DFT results

formula  symmetry  case  theory  remark  result  lab value
hafnium monosulfide  I41md, No. 109  (001)-plane biaxial strain: -1%  r²SCAN+SOC  -  atomic volume 17 A^3/atom  -
chalcopyrite MgSiN2  I-42d  at 20 GPa  r²SCAN0  -  calculated lowest direct band-gap energy E_dir 6.079 eV  MgSiN2 (Pna21): smallest direct gap = 6.35 eV (film, optical transmittance)
Al3Ga3P2As4  P3m1, No. 156  -  PET-MAD-S 1.6 (machine-learned potential)  -  G_Hill 43.07 GPa; Hill Young's modulus EH 107.5 GPa; elastic stiffness constant C11 134.1 GPa; elastic stiffness constant C12 47.26 GPa; elastic stiffness constant C13 29.66 GPa; elastic stiffness constant C33 157.3 GPa  -
AgY2In  P4/mmm, No. 123  -  vdW-DF3-opt1  -  elastic stiffness constant C13 60.86 GPa; elastic stiffness constant C33 100.3 GPa; elastic stiffness constant C44 43.25 GPa; Poisson's ratio νH in the Hill approximation 0.309; aggregate compressional wave velocity VP 4.055 km/s; polycrystalline transverse sound velocity 2.131 km/s  -
ZnCdMg4O6  P-3m1, No. 164  [0001] axis strained uniaxially by -0.8%  r²SCAN  -  calculated lowest direct band-gap energy E_dir 2.872 eV  -
dhcp palladium  -  [11-20] axis strained uniaxially by -1.6%  LDA  -  mean density of states in a window of roughly ±0.2 eV centred on EF 2.170 states/eV per atom; average Fermi velocity 2.398 10⁵ m/s  -
Ti4GaSnN2  P-6m2  -  GGA-PBEsol  -  mean density of states in a window of roughly ±0.2 eV centred on EF 0.546 states/eV per atom; G_Hill 98.46 GPa; Hill Young's modulus EH 246.6 GPa; elastic stiffness constant C11 280.4 GPa; elastic stiffness constant C12 103.1 GPa; elastic stiffness constant C13 108.9 GPa  -
TiSi2-type titanium digermanide  -  -  PBEsol+DMFT  -  largest local d moment surviving at long times in the paramagnet 0.073 μB; highest instantaneous on-site magnetic moment of the d electrons 1.638 μB; mass enhancement m*/m 1.115  -
Ca3Ba2Ge  R-3m, No. 166  -  HSE  -  bulk modulus B 17 GPa  -
TlBaSe6I  P-6m2, No. 187  -  r²SCAN  -  E_f -0.6 eV atom⁻¹  -
chalcopyrite zinc silicon phosphide  -  (001)-plane biaxial strain: +0.5%  MACE-MPA-0+D3(BJ) (machine-learned potential)  -  atomic volume 19 A^3/atom  -
Pb2SiGe3  Cm, No. 8  -  PET-OMAD-S (machine-learned potential)  -  G_Hill 21.39 GPa; Hill Young's modulus EH 55.87 GPa; Poisson's ratio νH in the Hill approximation 0.306; aggregate compressional wave velocity VP 3.403 km/s; polycrystalline transverse sound velocity 1.800 km/s; θD from elastic constants 198.0 K  -
Cu2HgSiS2Se2  Fmm2, No. 42  -  GGA-PBEsol  -  E_f -0.4 eV atom⁻¹  -
Sc2CuAl  Amm2  -  PET-OMAD-S (machine-learned potential)  without LO-TO splitting  highest Γ-point phonon frequency 330 1/cm  -
antimonselite (antimony selenide)  -  (100)-plane biaxial strain: -2%  HSE06+D3  -  cell length a 12.36 Å; b lattice parameter 3.884 Å; unit-cell edge length c 11.32 Å; D_calc 5.871 g/cm³; mean NN distance 2.627 Å; shortest Se nearest-neighbour distance 2.586 Å  Sb2Se3 (orthorhombic, Pnma): a = 11.775, b = 3.975, c = 11.626 Å (300 K, Pnma setting, powder XRD, on the paper's own axes); unstrained Sb2Se3 (orthorhombic, Pnma): density = 5.81 g/cm³
Ni2Si3  P63/mmc  -  MS2  -  mean density of states in a window of roughly ±0.2 eV centred on EF 0.271 states/eV per atom  -
ScAlN2  P4/mmm  +1.6% biaxial strain in the (001) plane, other dimensions held  r²SCAN  without LO-TO splitting  highest Γ-point phonon frequency 643 1/cm  -
HfTe  Pnma  -  LDA  -  mean density of states in a window of roughly ±0.2 eV centred on EF 0.349 states/eV per atom  -
ZrSrN2  R-3m, No. 166  -  r²SCAN  without LO-TO splitting  highest Γ-point phonon frequency 598 1/cm  -
Al3P2Sb  I-4m2, No. 119  [001] axis strained uniaxially by +2%  GW (G0W0 from r²SCAN)  -  calculated lowest direct band-gap energy E_dir 2.006 eV  -
half-Heusler SnAuSc  -  -  HSE  -  calculated energy band gap 0.3 eV  -
Ba2SrMnReO8  R3m  -  GGA-PBEsol  doubtful: two programs disagree under PBEsol  enthalpy of mixing ΔH_mix from the R-3m end members Ba2SrMn2O8 and Ba2SrRe2O8 -6.827 meV/atom  -
Zr2La2O5Te2  I4/mmm, No. 139  at 6 gigapascals  v2-sregTM  -  calculated lowest direct band-gap energy E_dir 0.811 eV  -
IrSi  P4/nmm  -  RPA@r²SCAN  -  E_f -0.4 eV atom⁻¹  IrSi (Pnma): formation enthalpy = -128 kJ/mol, or -0.661 eV/atom (298 K)